First-principles data

ScAlO3 [Cm] | RPBE (remark: doubtful) | conduction-band effective mass: 1.70 m₀
germanium difluoride [P2₁2₁2₁], biaxially strained by -3% in the (100) plane | DFT-LDA | atomic volume: 14.1 A^3/atom [experiment: unstrained GeF2 (P212121): volume 16.73 Å³/atom (diffraction)]
Pb₄NF₄Cl [Cm] | DFT-LDA | atomic volume: 19.7 A^3/atom
LiHf₅ [P6̄2m] | SevenNet-0 (machine-learned potential) | shear modulus (VRH average): 14.99 GPa | VRH Young's modulus: 42.67 GPa | elastic stiffness constant C11: 109.2 GPa | elastic stiffness constant C12: 77.98 GPa | elastic stiffness constant C13: 88.07 GPa | elastic stiffness constant C33: 114.0 GPa